{"formula": "Cd3Se2S", "sg": "Pm, no. 6", "xc": "DFT-r2SCAN", "electron effective mass [m_e]": 0.11}
{"formula": "Ga7PAs6", "sg": "R3m", "xc": "DFT-r2SCAN", "formation energy [eV/atom]": -0.46}
{"formula": "IrCoAl2", "sg": "P4/mmm", "case": "+3% biaxial strain in the (001) plane", "xc": "WC", "magnetic moment [μB/atom]": 0.08}
{"formula": "titanium trisulphide", "sg": "P21/m, no. 11", "measured": "optical gap 1.07 eV (at an unstated temperature, from the photocurrent's spectrum, on interconnected ribbons)", "xc": "HSE06+D3", "theoretical band gap [eV]": 1.05}
{"formula": "ZnAu", "sg": "P4/mmm, no. 123", "case": "with the lattice vectors of TaAu", "xc": "DFT-HSE06", "elastic Debye temperature [K]": 136.0}
{"formula": "SrBiO3", "sg": "P21/c", "case": "+3% biaxial strain in the (010) plane", "measured": "unstrained SrBiO3 (P21/c): volume 15.38 Å³/atom (diffraction)", "xc": "DFT-r2SCAN", "volume [Å³/atom]": 16.1}
{"formula": "uranium(IV) oxysulfide", "sg": "P4/nmm, no. 129", "measured": "a = 3.841, c = 6.694 Å, density 9.6 g/cm³ (X-ray)", "xc": "DFT-PBEsol", "lattice constant a [Å]": 3.740, "lattice constant c [Å]": 6.619, "density [g/cm³]": 10.26, "mean distance to the nearest neighbour [Å]": 2.486}
{"formula": "GeH3BCl5NSi", "sg": "P21/m", "case": "at 1 GPa", "xc": "rVV10", "electron effective mass [m_e]": 2.04}
{"formula": "CsMnC3N3", "sg": "Fm-3m", "case": "-0.75% uniaxial strain along [111]", "xc": "DFT-HSE06", "largest spin moment on one atom [μB]": 1.800}
{"formula": "Sb4O2S2TeSe", "sg": "P-1, no. 2", "case": "P-1-ordered, unlike-pair fraction 100%", "xc": "r2SCAN-L", "remark": "doubtful: it includes the strain energy of another functional's geometry", "formation energy [eV/atom]": -0.62}
{"formula": "CaZnCdWO6", "sg": "R3, no. 146", "xc": "DFT-r2SCAN", "hole mass (harmonic mean over directions) [m_e]": 2.692, "median energy of the optical transitions [eV]": 7.399}
{"formula": "CsMnRuO6", "sg": "P-31m, no. 162", "xc": "BEEF-vdW", "remark": "doubtful", "magnetic moment [μB/atom]": 0.21}
{"formula": "Tl2CdGeS4", "sg": "I-42m, no. 121", "xc": "TM", "formation energy [eV/atom]": -0.53}
{"formula": "NbAu2", "sg": "P6/mmm, no. 191", "case": "-3% biaxial strain parallel to (11-20)", "xc": "DFT (LDA)", "density of states within about 0.2 eV of the Fermi level [states/eV per atom]": 0.320}
{"formula": "Mg4Sn3GeP8", "sg": "P1, no. 1", "xc": "PET-MAD-S 1.6 (machine-learned potential)", "lowest optical phonon at the zone centre (negative if imaginary) [cm⁻¹]": 64.17}
{"formula": "CuNiO2", "sg": "I4122", "case": "+2% biaxial strain in the (100) plane", "xc": "DFT-PBEsol", "volume [Å³/atom]": 10.2}
{"formula": "CoNi3SiGe", "sg": "P3m1", "case": "at 6 GPa", "xc": "DFT-PBEsol", "volume [Å³/atom]": 10.6}
{"formula": "MgSbTe2Cl", "sg": "C2/m, no. 12", "xc": "DFT-HSE06", "theoretical band gap [eV]": 1.87}
{"formula": "MoCo", "sg": "Pm-3m, no. 221", "case": "with the lattice vectors of TiCo", "xc": "TPSS", "density of states within about 0.2 eV of the Fermi level [states/eV per atom]": 1.093, "mean Fermi velocity [10⁵ m/s]": 4.237, "spin polarisation near the Fermi level [%]": -2.46, "largest spin moment on one atom [μB]": 1.566}
{"formula": "Li2SiTeO6", "sg": "R3", "xc": "DFT-PBEsol", "volume [Å³/atom]": 9.9}
{"formula": "HfTa2SiC4", "sg": "P3m1, no. 156", "xc": "HISS", "volume [Å³/atom]": 13.4}
{"formula": "BaCuSb", "sg": "P63/mmc, no. 194", "case": "+1.5% biaxial strain parallel to (10-10)", "xc": "DFT-HSE06", "remark": "doubtful: so small a gap may close between the k-points", "theoretical band gap [eV]": 0.03}
{"formula": "Ag2CdPbSSe3", "sg": "Amm2, no. 38", "xc": "DFT-PBEsol", "density of states within about 0.4 eV of the Fermi level [states/eV per atom]": 0.470}
{"formula": "SrAl6Zn4", "sg": "P-6m2", "xc": "MACE-MPA-0 (machine-learned potential)", "volume [Å³/atom]": 17.9}